Simulation summary

Ba₃In₂O₆ (I4/mmm), (100) biaxial strain, ε_∥ = -2.4%, ε_⊥ = 0; PBEsol; mean NN distance 2.219 Å; first-shell Ba bond distance (max.) 2.728 Å
Co₂CS (Pmn2₁); PET-OMat-S (machine-learned potential); heat of formation 0.1 eV/atom
ordered In₀.₅Ga₀.₅N (P3m1), biaxially strained by +0.5% in the (101̄0) plane; GFN1-xTB (tight binding); total energy per atom referenced to zero strain 0.374 meV per atom; ⟨σ_∥⟩ (tension positive) 0.797 GPa
hexagonal WC (P-6m2), +1% biaxial strain in the (0001) plane; PBE (remark: without LO-TO splitting); highest optical phonon frequency at Γ 595 cm-1
MgAl₂SnO₆ (R32); PBE; heat of formation -2.4 eV/atom
V2SnGeH2 (Pmm2); PET-OMat-S (machine-learned potential) (remark: without LO-TO splitting); highest optical phonon frequency at Γ 1384 cm-1
CuPt-ordered GaP₀.₅As₀.₅ (R3m); PBE; unit-cell parameter a 3.976 Å; cell parameter along the c axis 19.49 Å; mass per unit volume 4.579 g cm⁻³; mean NN distance 2.411 Å; min. P–1NN distance 2.386 Å; first-shell P bond distance (max.) 2.419 Å
Cu₂As (P4/nmm); PBEsol; V/N 14 Å^3/atom; vs observed: volume 14.21 Å³/atom (diffraction)
In3AlN4 (Pm); rev-vdW-DF2; reciprocal of the direction-averaged inverse hole effective mass 0.171 mₑ
CdBi4Te7 (P-3m1); GLLB-SC; reciprocal of the direction-averaged inverse hole effective mass 0.196 mₑ
PdCrO₂ (C2/m), (001) biaxial strain, ε_∥ = +2%, ε_⊥ = 0; PBEsol; net magnetization 0.0 Bohr magnetons per atom
ordered CuIn₀.₅Al₀.₅O₂ (P2/m); PBE+U; V/N 12 Å^3/atom
Nb₃W₃C₅ (Cm), biaxially strained by +1.6% in the (001) plane; r²SCAN+rVV10; DOS within ~0.4 eV of E_F 0.385 states/eV per atom
SrTi2SnO6 (Fm-3m); PBE; electron effective mass 0.61 mₑ
hcp Co (P6₃/mmc), biaxially strained by +1.6% in the (0001) plane; PET-OMat-S (machine-learned potential); V/N 11 Å^3/atom; vs observed: unstrained Co (P63/mmc): volume 11.08 Å³/atom (diffraction)
ordered In₀.₆Ga₀.₄P (R3m), biaxially strained by -4.5% in the (0001) plane; PBEsol; V/N 22 Å^3/atom
Rb2SrPbBr6 (P21/c), -2.4% uniaxial strain along [100]; PBE; first-shell Rb bond distance (max.) 4.157 Å; mean lateral strain ε_lat 0.596 %
rutile-type CrO₂, +1.5% [001] uniaxial strain; LDA; net magnetization 0.7 Bohr magnetons per atom; vs observed: unstrained CrO2 (tetragonal, P42/mnm): saturation moment per atom 0.667 μB (low temperature)
monoclinic HfO2 (P21/c), +3.6% shear strain between [001] and [010]; optB88-vdW (remark: doubtful); reciprocal of the direction-averaged inverse hole effective mass 2.272 mₑ
Ba₂HfVO₆ (P4/mmm); PET-OMat-S (machine-learned potential); V/N 14 Å^3/atom
fcc Ru; PBE; bulk modulus B_0 308 GPa; vs observed: Ru (P63/mmc): bulk modulus 320.8 GPa (300 K)
V₂In₃MnO₉ (Ama2); PBE+U; unit-cell parameter a 12.48 Å; lattice parameter b 5.926 Å; cell parameter along the c axis 10.22 Å
LiGaSe2 (I-42d); PET-OMat-S (machine-learned potential); V/N 24 Å^3/atom; vs observed: LiGaSe2 (Pna21): volume 22.98 Å³/atom (diffraction)
CuW₂O₆ (Fm3̄m); PET-OMAD-S (machine-learned potential); shear modulus (VRH average) 92.20 GPa; polycrystalline Young's modulus (Hill) 244.8 GPa; elastic stiffness coefficient c11 545.4 GPa; elastic stiffness coefficient c12 81.47 GPa; elastic stiffness coefficient c44 44.07 GPa; Voigt-Reuss-Hill Poisson ratio ν_VRH 0.327
Zr₂TiNbN₄ (Pmmm); PBEsol (remark: doubtful); heat of formation -1.7 eV/atom
Li₄H₃O₃I (P2₁/m); PBE; lowest Γ-point phonon frequency excluding acoustic modes (imaginary reported as negative) 43.40 cm-1; mean clamped-ion dielectric constant 2.607; n_∞ (orientational average) 1.614
Ga₂PCl (P3m1); LDA; heat of formation -0.3 eV/atom
AlTaSe₂Te₂, atomically thin sheet, +3% uniaxial strain along the shortest lattice vector, other dimensions fixed; PBEsol; mean NN distance 2.612 Å; thickness excluding van der Waals radii 3.385 Å; min. Te–1NN distance 2.775 Å; first-shell Te bond distance (max.) 2.923 Å
high-temperature clinoenstatite (MgSiO₃), biaxially strained by +1.5% in the (001) plane; PBEsol; electron effective mass 0.42 mₑ
Zn2Sn2P3As (C2), +2% biaxial strain in the (010) plane; PBEsol; unit-cell parameter a 12.98 Å; lattice parameter b 5.549 Å; cell parameter along the c axis 5.794 Å; mass per unit volume 4.767 g cm⁻³; mean NN distance 2.427 Å; min. P–1NN distance 2.375 Å
ordered CdS₀.₂₅Se₀.₇₅ (P3m1); PBEsol; calculated bandgap energy 0.6 eV
gamma′-Fe₃NiN; RPBE; DOS(E_F) 0.955 states/eV per atom; DOS spin polarization near E_F -47.84 %; max. atomic spin moment m_s 2.289 μB